We ran HSE on MnNiEu2O6 in #14 and found that its calculated minimum vertical gap between the valence and conduction bands is 2.27 eV.
When GaSr2NaP3 in #12 is calculated with HSE, the calculated minimum vertical gap between the valence and conduction bands is 0.94 eV and the calculated E_g (with SOC) is 0.94 eV.
We ran HSE on PbTl2TeO8 in #10 and found that its calculated minimum vertical gap between the valence and conduction bands is 0.54 eV, its calculated E_g (with SOC) is 0.47 eV and its calculated minimum direct band gap with spin-orbit coupling is 0.54 eV.
Measurements on AlCuSe2 (I-42d) find a band gap of 2.61 eV (diffuse reflectance). Measurements on AlCuSe2 (chalcopyrite, I-42d) find a band gap of 2.7 eV (298 K). When CuAu-ordered AlCuSe2 in #115 is calculated with HSE, the calculated minimum vertical gap between the valence and conduction bands is 2.14 eV and the calculated E_g (with SOC) is 2.08 eV.